Calculated properties

La3CoSb (Pm-3m) by MACE-MPA-0 (machine-learned potential) => lowest q = 0 optical phonon frequency ν_opt (minus sign if imaginary) 46.95 cm-1
NaAu3TiS4 (P-43m) by LAK => directional harmonic mean hole mass ⟨1/mh*⟩⁻¹ 0.522 mₑ
Au4Ag3 (I4/mmm) by DFT (r2SCAN) (remark: without LO-TO splitting) => top zone-centre optical mode 157 cm-1
MgZrPtAg (F-43m) by HISS+SOC => DOS within ~0.2 eV of EF 0.506 states/eV per atom, average Fermi velocity 5.101 10⁵ m/s
WMoCoAl (F-43m) by MACE-MPA-0 (machine-learned potential) => polycrystalline P-wave velocity 5.570 km/s, transverse elastic wave velocity in the polycrystal 2.511 km/s, Debye temperature from elastic constants 350.6 K
LaYSn2 (P4/mmm) by DFT (r2SCAN) (remark: doubtful) => average Fermi velocity 3.076 10⁵ m/s
CaF2-type platinum dialuminide by SCAN => DOS within ~0.2 eV of EF 0.372 states/eV per atom, average Fermi velocity 10.46 10⁵ m/s
Hf4CN3 (Pm-3m) by DFT (r2SCAN) => DOS within ~0.2 eV of EF 0.262 states/eV per atom
InAl4P4Sb (R3m) by DFT-PBEsol => second-order elastic constant C33 144.2 GPa, second-order elastic constant C44 31.83 GPa, ν (Hill average) 0.281, HV (empirical estimate) 5.687 GPa, polycrystalline P-wave velocity 6.047 km/s, transverse elastic wave velocity in the polycrystal 3.335 km/s
La3P2Se (Immm) by hybrid DFT (HSE06) => lowest q = 0 optical phonon frequency ν_opt (minus sign if imaginary) 93.01 cm-1
tantalum diboride (TaB2) (P63/mmc) by DFT (r2SCAN) => mass density 11.52 g/cm3, average distance from each atom to its closest neighbor 1.955 angstrom, unit-cell edge length a 3.043 angstrom, cell parameter along the c axis 14.57 angstrom, average Ta-site bond length (10 nearest neighbors) 2.411 angstrom [measured: TaB2 (AlB2 type, P6/mmm): density 12.6 g/cm³ (X-ray)]
Ba2Mg (I4/mmm) by PET-MAD-S 1.6 (machine-learned potential) => lowest q = 0 optical phonon frequency ν_opt (minus sign if imaginary) 53.75 cm-1
Cu5Ge (R32), +1.6% isotropic strain within the (0001) plane by hybrid DFT (HSE06) => calculated band gap Eg 0.00 eV
ScHf4N4 (I4/m) by DFT (r2SCAN) (remark: without LO-TO splitting) => top zone-centre optical mode 542 cm-1
Y2S3 (P-3m1) by DFT (LDA) => V/N 21.8 A^3/atom [measured: Y2S3 (P21/m): volume 23.57 Å³/atom (293 K, diffraction)]
MgZn4STe4 (I-4) by HISS => calculated minimum direct band gap 2.841 eV
MgYCu2Ga2 (P-3m1) by PET-OMat-S (machine-learned potential) => V/N 17.7 A^3/atom
Mo5W (P4/mmm) by HISS => V/N 15.4 A^3/atom
cadmium selenide (CdSe) (Fm-3m), -2.4% isotropic strain within the (110) plane by AM05 => V/N 21.9 A^3/atom [measured: unstrained CdSe (P63mc): volume 28.05 Å³/atom (diffraction)]
Li2TlGaTe4 (I-4), -2% [001] uniaxial strain by PBEsol+D3(BJ) => calculated band gap Eg 0.97 eV
B2 cobalt aluminide, +1% isotropic strain within the (111) plane by AM05 => DOS within ~0.2 eV of EF 0.510 states/eV per atom, average Fermi velocity 3.043 10⁵ m/s, energy difference ΔE with respect to the unstrained lattice 3.072 meV per atom, mean in-plane stress σ∥ (positive = tensile) 4.362 GPa
In2B2P3Sb (R3m) by DFT-PBEsol => second-order elastic constant C33 210.6 GPa, second-order elastic constant C44 36.20 GPa, ν (Hill average) 0.278, HV (empirical estimate) 6.501 GPa, polycrystalline P-wave velocity 5.355 km/s, transverse elastic wave velocity in the polycrystal 2.968 km/s
W2SeS2Te (Cm), +1% uniaxial strain along [001], other dimensions held by HSE12s => calculated minimum direct band gap 0.798 eV
LaYCu2O2Te2 (P4mm) by DD-PBE0 => calculated band gap Eg 1.94 eV